r2SCAN+rVV10 shifted to the HSE06 gap run on orthorhombic Rb2PtSeS (space group Imm2) finished: index of refraction along a at a wavelength of 589 nm = 2.82, n (E ∥ b, λ = 589 nm) = 2.06, refractive index along the c axis at 589 nm = 2.42
r2SCAN+rVV10 shifted to the HSE06 gap run on Bi4GeS7 (space group Cm) finished: index of refraction at 589 nm almost perpendicular to the ab-plane = 4.00, n (E ∥ b, λ = 589 nm) = 5.01, index of refraction at 7° to the a-axis for a wavelength of 589 nm = 4.94
r2SCAN shifted to the HSE06 gap run on rhombohedral CdSeF6 (space group R-3) finished: ordinary refractive index at 589 nm = 1.74, refractive index along the c axis at 589 nm = 1.76
r2SCAN+U shifted to the HSE06 gap run on tetragonal CeBiO2Cl2 (space group P4mm) finished: ordinary refractive index at 589 nm = 2.20, refractive index along the c axis at 589 nm = 2.12
r2SCAN+rVV10 shifted to the HSE06 gap run on tetragonal PaCl4F (space group I4/m) finished: ordinary refractive index at 589 nm = 1.96, refractive index along the c axis at 589 nm = 1.63
r2SCAN+rVV10 shifted to the HSE06 gap run on C8H2Cl2N2O2 (space group Pnma) finished: index of refraction along a at a wavelength of 589 nm = 2.26, n (E ∥ b, λ = 589 nm) = 1.49, refractive index along the c axis at 589 nm = 2.18
r2SCAN+rVV10 shifted to the HSE06 gap run on rhombohedral CaMgIn2Cl6 (space group R-3) finished: ordinary refractive index at 589 nm = 2.00, refractive index along the c axis at 589 nm = 1.99
r2SCAN shifted to the HSE06 gap run on rhombohedral RbBiBe2F8 (space group R32) finished: ordinary refractive index at 589 nm = 1.50, refractive index along the c axis at 589 nm = 1.51
r2SCAN shifted to the HSE06 gap run on orthorhombic BaTiS3 (barium titanium sulfide) (space group Cmc21) finished: index of refraction along a at a wavelength of 589 nm = 2.99, n (E ∥ b, λ = 589 nm) = 2.95, refractive index along the c axis at 589 nm = 2.39; vs experiment: BaTiS3 (P63/mmc): refractive index 2.61 (in the basal plane, polarised FTIR with ellipsometry), refractive index 3.37 (along c, polarised FTIR with ellipsometry)
r2SCAN+rVV10 shifted to the HSE06 gap run on tetragonal Rb2Li2TiSe4 (space group P42/mcm) finished: ordinary refractive index at 589 nm = 2.26, refractive index along the c axis at 589 nm = 2.25
r2SCAN+rVV10 shifted to the HSE06 gap run on monoclinic Tl2CuHgCl6 (space group C2/m) finished: index of refraction at 44° to the a-axis for a wavelength of 589 nm = 2.11, n (E ∥ b, λ = 589 nm) = 2.20, principal index of refraction at λ = 589 nm with vibration direction 12° from c = 2.27
r2SCAN shifted to the HSE06 gap + SOC run on rhombohedral Sn2TeAt2 (space group R-3m) finished: ordinary refractive index at 589 nm = 5.48, refractive index along the c axis at 589 nm = 5.12
r2SCAN shifted to the HSE06 gap run on Li2CePrO2Te2 (space group P4mm) finished: ordinary refractive index at 589 nm = 2.31, refractive index along the c axis at 589 nm = 2.24
r2SCAN+rVV10 shifted to the HSE06 gap run on monoclinic SmPaSe4 (space group C2/m) finished: n(589 nm) nearly ⊥ bc = 2.55, principal index of refraction at λ = 589 nm with vibration direction 5° from c = 3.15, n (E ∥ b, λ = 589 nm) = 3.15
r2SCAN+rVV10 shifted to the HSE06 gap run on monoclinic C6H9Cl3O3 (space group P21) finished: principal index of refraction at λ = 589 nm with vibration direction 50° from c = 1.55, n (E ∥ b, λ = 589 nm) = 1.65, index of refraction at 30° to the a-axis for a wavelength of 589 nm = 1.66
r2SCAN shifted to the HSE06 gap run on monoclinic praseodymium scandium borate finished: principal index of refraction at λ = 589 nm with vibration direction 30° from c = 1.77, n (E ∥ b, λ = 589 nm) = 1.84, index of refraction at 46° to the a-axis for a wavelength of 589 nm = 1.84
r2SCAN shifted to the HSE06 gap run on hexagonal La3AgSiS7 (space group P63) finished: ordinary refractive index at 589 nm = 2.68, refractive index along the c axis at 589 nm = 2.64
r2SCAN+rVV10 shifted to the HSE06 gap run on C13H10CdCl2N6 (space group P-1) finished: principal index of refraction at λ = 589 nm with vibration direction 49° from c = 1.59, n(589 nm) at 32° from the b axis = 2.01, principal index of refraction at λ = 589 nm with vibration direction 47° from c = 2.05
r2SCAN+U shifted to the HSE06 gap run on triclinic Y2MgCrO6 (space group P-1) finished: principal index of refraction at λ = 589 nm with vibration direction 39° from c = 2.06, n(589 nm) at 38° from the b axis = 2.24, index of refraction at 42° to the a-axis for a wavelength of 589 nm = 2.29
r2SCAN+rVV10 shifted to the HSE06 gap run on triclinic RbKNp2Cl8 (space group P-1) finished: index of refraction at 26° to the a-axis for a wavelength of 589 nm = 1.73, principal index of refraction at λ = 589 nm with vibration direction 30° from c = 1.76, n(589 nm) at 47° from the b axis = 1.77
r2SCAN shifted to the HSE06 gap run on tetragonal EuGeN2 (space group I-42d) finished: ordinary refractive index at 589 nm = 2.75, refractive index along the c axis at 589 nm = 2.54
r2SCAN shifted to the HSE06 gap run on Ba3Cu2Sc2O5S2 (space group I4/mmm) finished: ordinary refractive index at 589 nm = 2.34, refractive index along the c axis at 589 nm = 2.29
r2SCAN shifted to the HSE06 gap run on orthorhombic Pb3(B3O7)(NO3) (space group Pnma) finished: index of refraction along a at a wavelength of 589 nm = 1.83, n (E ∥ b, λ = 589 nm) = 1.97, refractive index along the c axis at 589 nm = 1.97
r2SCAN+rVV10 shifted to the HSE06 gap run on orthorhombic ScPoI (space group Pmmn) finished: index of refraction along a at a wavelength of 589 nm = 3.52, n (E ∥ b, λ = 589 nm) = 4.14, refractive index along the c axis at 589 nm = 3.08
r2SCAN shifted to the HSE06 gap run on chalcopyrite GaAs0.5P0.5 finished: ordinary refractive index at 589 nm = 3.56, refractive index along the c axis at 589 nm = 3.55
r2SCAN+rVV10 shifted to the HSE06 gap run on monoclinic C11H9NO4 (space group P21) finished: index of refraction at 37° to the a-axis for a wavelength of 589 nm = 1.70, n (E ∥ b, λ = 589 nm) = 1.75, principal index of refraction at λ = 589 nm with vibration direction 49° from c = 1.96
r2SCAN shifted to the HSE06 gap run on monoclinic CaPdO3 (space group P21/m) finished: index of refraction at 32° to the a-axis for a wavelength of 589 nm = 2.82, principal index of refraction at λ = 589 nm with vibration direction 20° from c = 2.90, n (E ∥ b, λ = 589 nm) = 3.07
r2SCAN+U shifted to the HSE06 gap run on trigonal SrNiOsO6 (space group P312) finished: ordinary refractive index at 589 nm = 2.69, refractive index along the c axis at 589 nm = 2.84
r2SCAN shifted to the HSE06 gap run on monoclinic BaSr3Zr4O12 (space group Pm) finished: principal index of refraction at λ = 589 nm with vibration direction 18° from c = 2.03, n (E ∥ b, λ = 589 nm) = 2.03, index of refraction at 18° to the a-axis for a wavelength of 589 nm = 2.04
r2SCAN+rVV10 shifted to the HSE06 gap run on tetragonal Cs5AgO2Se (space group P4/mmm) finished: ordinary refractive index at 589 nm = 1.92, refractive index along the c axis at 589 nm = 2.00
r2SCAN+rVV10 shifted to the HSE06 gap run on triclinic NaCu2HfCl8 (space group P-1) finished: index of refraction at 589 nm almost perpendicular to the ab-plane = 1.62, index of refraction at 40° to the a-axis for a wavelength of 589 nm = 1.82, n(589 nm) at 14° from the b axis = 1.85
r2SCAN shifted to the HSE06 gap + SOC run on Ba2Ca2BiPO (space group I4mm) finished: ordinary refractive index at 589 nm = 3.24, refractive index along the c axis at 589 nm = 3.26